r²SCAN gives Ta<sub>7</sub>Ag<sub>8</sub>TeF<sub>48</sub> (Amm2, orthorhombic) a mean atomic volume of 14.8 Å3/atom.
r2SCAN+rVV10 gives ZnTiN<sub>2</sub> (zinc titanium nitride) (Cc, monoclinic) a crystal density of 4.93 g/cm^3, an energy above the convex hull of competing phases of 34 meV atom⁻¹ and a cohesive energy of 5.12 eV atom⁻¹.
r²SCAN predicts that Hf3GeSi2O12 (C2/c) has a magnetic moment per atom of 0.00 μB per atom.
HSE06 gives HfGa<sub>3</sub>YCa<sub>2</sub>Si<sub>2</sub>O<sub>14</sub> (C2, monoclinic) a mean atomic volume of 12.4 Å3/atom.
r2SCAN+rVV10 predicts that La<sub>2</sub>AsP (R-3m, rhombohedral) has a mean atomic volume of 28.6 Å3/atom.
r²SCAN predicts that the (0 0 1) Al<sub>2</sub>MnMg surface (P4/nmm, tetragonal) (slab: large) has a meta-GGA (r2SCAN) adsorption energy for *H of -0.09 eV, a meta-GGA (r2SCAN) adsorption energy for *N of -2.35 eV and a difference in adsorption energies (H minus N) at the r²SCAN level of 2.26 eV.
r2SCAN+rVV10 predicts that PdSe<sub>2</sub>O<sub>5</sub> (C2/c, monoclinic) has a magnetic moment per atom of 0.00 μB per atom.
r²SCAN gives the (0001) Zr<sub>6</sub>Rb<sub>2</sub>O<sub>6</sub>N<sub>3</sub> surface (P6<sub>3</sub>/mcm, hexagonal) a specific surface energy of 0.24 J/m^2.
r2SCAN+rVV10 predicts that ZnPdTi<sub>6</sub> (Pm-3, cubic) has a mean atomic volume of 15.9 Å3/atom.
r2SCAN+rVV10 gives ZnGa2SiAs4 (I-42m) a crystal density of 5.06 g/cm^3, an energy above the convex hull of competing phases of 1 meV atom⁻¹ and a cohesive energy of 3.45 eV atom⁻¹.
r2SCAN+rVV10 gives SrSiO<sub>3</sub> (strontium metasilicate) (Cmcm, orthorhombic) a compression modulus of 83 GPa. In the lab, SrSiO3 (Pm-3m) shows a bulk modulus of 211 GPa (diamond-anvil cell P-V data).
r²SCAN gives Ga<sub>16</sub>Ir<sub>15</sub> (Fm-3m, cubic) an enthalpy of formation of -0.45 eV atom⁻¹.